Within PBE, RuTiPb2O6 (space group P4/mmm, tetragonal) is found to have a V/N of 12 Å3/atom.

When RuSrO3 (orthorhombic distorted perovskite (GdFeO3 type), Pnma) is measured, the saturation moment per atom is 0.28 μB (high-field magnetization). Within PBEsol, tetragonal RuSrO3 (space group I4/mcm, tetragonal) is found to have a total magnetic moment per atom of 0.3 μB/atom.

Ni8PdPtFe2 (space group P2/m, monoclinic) (+3% (001) biaxial strain) was studied in LDA, where its density of states within about 0.4 eV of the Fermi energy equals 1.157 states/eV per atom, its electron spin polarization in an energy window around E_F equals -58.68 % and its max. atomic spin moment m_s equals 2.941 μ_B.

Within PBEsol, AlZr3 (space group Pm-3n, cubic) is found to have a density of states within about 0.2 eV of the Fermi energy of 1.104 states/eV per atom.

Within PW91, MoTa (space group Cmmm, orthorhombic) (+1.5% (100) biaxial strain) is found to have a density of states within about 0.2 eV of the Fermi energy of 0.740 states/eV per atom and an average v_F of 6.427 10⁵ m/s.

Within PBE, a two-dimensional structure of WSe2 (remark: without LO-TO splitting) is found to have a highest optical phonon frequency at Γ of 254 cm^-1.

Within PET-OMAD-S (machine-learned potential), ScAl2B5As8 (space group Cm) is found to have a softest optical mode frequency at q = 0 (negative if unstable) of 71.86 cm^-1.

Sn3Ge (space group P3m1) (on the lattice of Sn3Si) was studied in PBE, where its mean nearest-neighbour (NN) spacing equals 2.709 angstrom and its mean bond length between the Ge site and its 4 nearest neighbours equals 2.700 angstrom.

CuInC2O6 (space group R-3) was studied in PBEsol, where its E_form equals -1.3 eV per atom.

Experimentally, AlN (F-43m) has a highest zone-centre phonon of 646 cm⁻¹ (film, infrared spectroscopic ellipsometry). wurtzite AlN (space group P63mc, hexagonal) (-1.6% (0001) biaxial strain) was studied in AM05 (remark: without LO-TO splitting), where its highest optical phonon frequency at Γ equals 731 cm^-1.

Within PBEsol, AlInPt (space group F-43m, cubic) (+3.6% (001) biaxial strain) is found to have a mass density of 9.308 g/cm^3, a mean nearest-neighbour (NN) spacing of 2.696 angstrom, a minimum first-shell coordination distance d_min of Pt of 2.696 angstrom, a longest Pt–X distance (X = first-shell neighbor) of 2.696 angstrom and an ε_zz (z normal to the (001) plane) of -4.013 %.

Within LDA, ordered In0.5Al0.5N (space group P3m1, trigonal) (+1.5% uniaxial strain parallel to [0001]) is found to have a CBM effective mass of 0.13 m_0.

ordered Ta0.5Nb0.5Mo3 (space group P4/mmm, tetragonal) (using the TaNbCo6 cell parameters) was studied in PBEsol, where its density of states within about 0.2 eV of the Fermi energy equals 0.821 states/eV per atom.

Within PBE+D3(BJ), Sn2GeSe6 (space group C2/m, monoclinic) (+2.4% (001) biaxial strain) is found to have a V/N of 25 Å3/atom.

alpha-Ti (space group P63/mmc, hexagonal) (+1% uniaxial strain parallel to [1-100]) was studied in PET-OMAD-S (machine-learned potential), where its softest optical mode frequency at q = 0 (negative if unstable) equals 108.0 cm^-1.

CdGeO2Br2 (space group Pmm2, orthorhombic) (3 GPa) was studied in LDA, where its density of states within about 0.2 eV of the Fermi energy equals 0.031 states/eV per atom.

Within PBEsol, Mn2CdGeO6 (space group P-3m1, trigonal) (using the CdMn2SiO6 cell parameters) is found to have a max. atomic spin moment m_s of 2.840 μ_B.

Within MACE-MPA-0 (machine-learned potential), Sn2Ag3Ni3 (space group P4mm, tetragonal) (2 GPa) is found to have a V/N of 16 Å3/atom.

ordered CdS0.5Se0.5 (space group R-3m, rhombohedral) was studied in PBEsol, where its V/N equals 21 Å3/atom.

Zn3Cd3MgO7 (space group Cm, monoclinic) (+1.6% uniaxial strain parallel to [001]) was studied in PBE0@PBE, where its computed direct band gap equals 2.406 eV.

Within PBEsol, ordered Ti0.5Zr0.5N (space group P-6m2, hexagonal) is found to have an E_form of -1.8 eV per atom.

PdCo5 (space group P-3m1, trigonal) was studied in r2SCAN, where its density of states within about 0.4 eV of the Fermi energy equals 0.804 states/eV per atom, its electron spin polarization in an energy window around E_F equals -65.42 % and its max. atomic spin moment m_s equals 2.015 μ_B.

SnTiS3Se (space group P3m1, trigonal) was studied in MACE-MPA-0+D3(BJ) (machine-learned potential), where its B_0 equals 34 GPa.

NbCrO4 (space group Cmmm, orthorhombic) (↑↓↑↓ spin stacking of (110) planes) was studied in r2SCAN, where its total magnetic moment per atom equals 0.0 μB/atom.

Sn2NiCuAg4 (space group Pm, monoclinic) was studied in PET-OMat-S (machine-learned potential), where its B_0 equals 82 GPa.

Within PBEsol, Ti4Pt3NiGe4 (space group R3m) is found to have a V/N of 17 Å3/atom.

MoNbV2O8 (space group Cmmm, orthorhombic) (+2% (100) biaxial strain, out-of-plane dimension fixed) was studied in PBE, where its mean nearest-neighbour (NN) spacing equals 2.002 angstrom, its minimum first-shell coordination distance d_min of O equals 1.970 angstrom and its longest O–X distance (X = first-shell neighbor) equals 2.050 angstrom.

Within PBEsol, a two-dimensional structure of GeS (using the GeSe cell parameters) is found to have a valence band maximum below the vacuum level of 5.1 eV.

HfSi5N8 (space group R-3m) was studied in GFN1-xTB (tight binding), where its stiffness matrix element C13 equals 130.2 GPa, its stiffness matrix element C33 equals 430.0 GPa and its stiffness matrix element C44 equals 143.5 GPa.

ordered W0.25Mo0.75S2 (space group P-6m2, hexagonal) (-1% (0001) biaxial strain) was studied in HSE06@PBE, where its computed bandgap energy equals 1.3 eV.

Within LDA, ordered AlP0.75As0.25 (space group Amm2, orthorhombic) is found to have a B_0 of 86 GPa.

A sheet of VWS2Se2 was studied in PET-OMat-S (machine-learned potential), where its E_form equals -0.7 eV per atom.